Formula & Symmetry & System & experimental value & Method & Remark & Result \\
\hline
Ni$_{4}$S & - & (001)-oriented film, ~10 Å thick, outermost Ni replaced by Pd & - & r²SCAN & - & mean density of states in a window of roughly ±0.2 eV centred on E$_{F}$ 0.757 states/eV per atom \\
ordered In$_{0.5}$GaAl$_{0.5}$O$_{3}$ & R-3, no. 148 & - & - & r2SCAN+D4 & - & average electron effective mass 0.29 mₑ \\
CuN$_{3}$C$_{3}$H$_{4}$Cl & P-1, no. 2 & neutral C$_{i}$, 24 atoms per supercell, pure elements as reference & - & rVV10 & - & energy of formation 3.3 eV \\
Sc$_{6}$Al$_{2}$N & Fm-3m, no. 225 & - & - & N12 & - & mean density of states in a window of roughly ±0.4 eV centred on E$_{F}$ 0.834 states/eV per atom \\
Pd$_{3}$Ag$_{2}$Sn(010) & Cmmm, no. 65 & 12.3 Å slab & - & vdW-DF & doubtful: it includes the strain energy of another functional's geometry & E$_{surf}$ 1.0 J/m2 \\
Ta$_{2}$Mn$_{3}$Au & P6$_{3}$/mmc, no. 194 & - & - & HSEsol & - & calculated energy gap 0.0 eV \\
Ag$_{2}$Zn$_{3}$Ga$_{2}$ & C2/m, no. 12 & - & - & r²SCAN & - & ΔE$_{f}$ 0.1 eV/atom \\
D019 MoCo$_{3}$ & P6$_{3}$/mmc, no. 194 & Ta$_{Co}$, 1 of 18 replaced & - & PBEsol & - & mean density of states in a window of roughly ±0.4 eV centred on E$_{F}$ 1.072 states/eV per atom; maximum local spin moment 0.000 Bohr magnetons; spin polarization P close to the Fermi level -0.03 % \\
Fe4Pd4Ni5 & I4/m & (100) surface, 4.7 Å film & - & r²SCAN & - & mean density of states in a window of roughly ±0.2 eV centred on E$_{F}$ 0.546 states/eV per atom; maximum local spin moment 3.353 Bohr magnetons \\
Ti$_{2}$VSi$_{2}$Ge & Cmmm, no. 65 & - & - & r2SCAN+D3(BJ)-ATM+SOC & - & mean density of states in a window of roughly ±0.4 eV centred on E$_{F}$ 0.602 states/eV per atom \\
C54 RuAl$_{2}$ & - & Ag$_{Al}$, 1 of 16 replaced & - & HSE06 & doubtful: it includes the strain energy of another functional's geometry & substitutional energy 3.2 eV \\
RuNi$_{3}$Al$_{4}$(110) & P4/mmm, no. 123 & 10.4 Å slab & - & N12 & - & mean density of states in a window of roughly ±0.2 eV centred on E$_{F}$ 0.462 states/eV per atom \\
Y$_{6}$AsPSb$_{4}$ & Cmmm, no. 65 & - & - & WC & - & mean density of states in a window of roughly ±0.4 eV centred on E$_{F}$ 0.138 states/eV per atom \\
HfTi$_{4}$NbN$_{6}$ & P4mm, no. 99 & Pb$_{Hf}$, 1 of 4 replaced & - & PBEsol & - & substitutional energy 7.5 eV \\
TiIr$_{2}$(100) & Cmmm, no. 65 & 7.7 Å slab & - & PBEsol & - & E$_{surf}$ 3.3 J/m2 \\
Ga5P3Se3 & Pm & I substituting for Se (3-fold site), 1 in 9 & - & HSE06 & doubtful: it includes the strain energy of another functional's geometry & substitutional energy 2.2 eV \\
LaIr$_{2}$SnGe & Cmme, no. 67 & Pt$_{Ir}$ (5-fold site), 1 of 12 replaced & - & LDA & - & mean density of states in a window of roughly ±0.4 eV centred on E$_{F}$ 0.561 states/eV per atom \\
gahnite (ZnAl$_{2}$O$_{4}$) & - & Cu$_{Zn}$, 1 of 8 replaced & - & HSE06 & - & calculated widest DOS gap near the Fermi level E$_{F}$ 3.010 eV; calculated E$_{LUMO}$ − E$_{HOMO}$ 2.462 eV; M$_{tot}$ per cell 1 Bohr magnetons; maximum local spin moment 0.804 Bohr magnetons \\
Ga$_{2}$AlN$_{3}$ & C222$_{1}$, no. 20 & neutral Va$_{Ga}$ (site 1 of 2), 48 atoms per supercell, pure elements as reference & - & PET-OMat-S (machine-learned potential) & - & energy of formation 7.3 eV \\
antiperovskite Ca3SnO & Pm-3m & - & volume = 22.59 Å³/atom (diffraction) & r²SCAN & - & volume per atom 22 Å³/atom \\
W$_{2}$SnTe$_{2}$S$_{2}$Se$_{2}$ & P1, no. 1 & - & - & rev-vdW-DF2 & - & ΔE$_{f}$ -0.3 eV/atom \\
Cd$_{2}$SPo & I-42d, no. 122 & - & - & HSE06 & - & m$_{h}$* (harmonic average over directions) 0.174 mₑ \\
LaLuCu$_{2}$O$_{5}$ & Cm, no. 8 & - & - & PBEsol & - & volume per atom 13 Å³/atom \\
AgCu$_{3}$Zn$_{4}$ & P4/mmm, no. 123 & - & - & r2SCAN+SOC & - & mean density of states in a window of roughly ±0.4 eV centred on E$_{F}$ 0.242 states/eV per atom \\